First-principles data

CaRuO4 (No. 88), biaxially strained by +1% in the (001) plane by MACE-MPA-0 (machine-learned potential) (remark: without LO-TO splitting) → ω_max(Γ) 760 cm⁻¹
VTaRh6 (No. 123) by HSE06 → calculated energy gap 0.00 eV
LaY2Ga (No. 25) by r²SCAN (remark: doubtful: it relaxed to a cell whose proportions differ from the given one's by over 8%) → ν (Hill average) 0.369, v_L (polycrystal) 3.256 km s⁻¹, transverse elastic wave velocity in the polycrystal 1.482 km s⁻¹, Debye temperature from elastic constants 162.5 K
orthorhombic calcium zirconium oxide (No. 62) by r²SCAN+D3(BJ)-ATM → mean atomic volume 12.8 Å3/atom [observed: volume 12.87 Å³/atom (diffraction)]
ordered Cd0.25Zn0.75S0.5Se0.5 (No. 38), at the lattice parameters of MgZn3S2Se2 by DD-PBE0 → calculated minimum direct band gap 2.423 eV
ordered GeS0.2Se0.6Te0.2 (No. 160) by PBE0-1/3 → calculated minimum direct band gap 1.842 eV
GaAl2P3 (No. 21) by vdW-DF3-opt2 → mean atomic volume 20.6 Å3/atom
double perovskite Ba2HoSbO6, biaxially strained by -3% in the (001) plane by PBEsol (remark: not the ground state) → mean atomic volume 14.2 Å3/atom
Ga4AlAs2P3 (Imm2) by evGW0@r²SCAN → calculated energy gap 2.07 eV
ordered Ba2SiSe1.5S2.5 (No. 1) by r²SCAN → frequency of the highest optical mode at Γ in the computed cell 526.3 cm⁻¹, formation energy referenced to the P21/m phases of Ba2SiSe4 and Ba2SiS4 18.44 meV per atom
L12 TaIr3, external pressure of 2 GPa by HSE06 → mean atomic volume 14.6 Å3/atom [observed: TaIr3 (Pm-3m) at ambient pressure: volume 14.67 Å³/atom (diffraction)]
ordered Mg0.5Cd0.5Te (No. 115), under biaxial strain of +2.4% in the (001) plane, other dimensions fixed by r²SCAN → strain energy E_s 9.480 meV per atom, average in-plane stress (σ_xx + σ_yy)/2 (tensile > 0) 1.842 GPa
Al3AsSb2 (No. 44), external pressure of 4.5 GPa by PBEsol → mean atomic volume 25.3 Å3/atom
Sn6SSe3Te2 (No. 25) by SevenNet-0 (machine-learned potential) (remark: without LO-TO splitting) → ω_max(Γ) 176 cm⁻¹
Mg2ScAg (No. 216) by HSE06 → heat of formation -0.15 eV per atom
Ba2Au2Sn (No. 71), biaxially strained by -1.5% in the (100) plane by r²SCAN → DOS within ~0.2 eV of E_F 0.288 states/eV per atom, strain energy E_s 2.746 meV per atom, average in-plane stress (σ_xx + σ_yy)/2 (tensile > 0) -0.993 GPa